Computed values

HSE06@PBE gives CdZnSSe (P3m1) (+2.4% biaxial strain in the (0001) plane, other dimensions held) a computed smallest direct gap of 1.879 eV. As measured, Cd0.5Zn0.5S0.5Se0.5 (wurtzite, P63mc) has a band gap of 2.43 eV (film, 300 K, optical transmission).